DFT results

pyrite-type germania by HSE => calculated energy band gap 3.19 eV; vs experiment: GeO2 (rutile, P42/mnm): band gap 4.68 eV (10 K, optical absorption)
Cs7Zn12GaSe16 in P1 by HSE => calculated energy band gap 3.26 eV
CdSn27O42 in R3 by HSE => calculated energy band gap 2.81 eV
delafossite PrCuO₂ by HSE (remark: 4f levels left out) => calculated energy band gap 3.72 eV